Computed values

Task: estimate the DFT-PBEsol result for TaLi<sub>2</sub>SbO<sub>6</sub> (R3) (pressure: 9 GPa).
Answer: V/N 9.9 Å³/atom

Task: estimate the DFT-PBEsol result for magnesium gallium selenide (I-42m).
Answer: CBM effective mass 0.13 m0

Q: What does PET-OMat-S (machine-learned potential) give for nickel oxide (R-3m) (biaxially strained by +1% in the (11-20) plane)?
A: The strain energy E<sub>s</sub> is 1.876 meV atom⁻¹ and the mean biaxial stress (tension positive) is 3.167 GPa.

Task: estimate the MACE-MPA-0 (machine-learned potential) result for Pb<sub>2</sub>Ti<sub>2</sub>Ca (P4/nmm) (remark: doubtful: it relaxed to a cell whose proportions differ from the given one's by over 8%).
Answer: V/N 26.2 Å³/atom

Q: What does DFT-r2SCAN give for tetragonal perovskite SRO (I4/mcm) (biaxially strained by -2% in the (001) plane)?
A: The V/N is 11.9 Å³/atom.
As measured, unstrained SrRuO3 (Pnma) has a volume of 12.08 Å³/atom (diffraction).

Q: What does SevenNet-0 (machine-learned potential) give for Al<sub>7</sub>YN<sub>8</sub> (Cmmm)?
A: The K<sub>0</sub> is 270 GPa.

Task: estimate the rev-vdW-DF2 result for AuGaO2 (P4mm).
Answer: density ρ 9.365 g/cm^3, mean nearest-neighbor separation 2.068 Å, a 3.776 Å, unit cell dimension c 3.715 Å and average nearest-neighbor distance at the 4-coordinate Ga site 1.902 Å

Q: What does DFT-PBEsol give for GaPtHf<sub>2</sub> (Pmmm)?
A: The DOS near E<sub>F</sub> (about ±0.4 eV) is 0.831 states/eV per atom.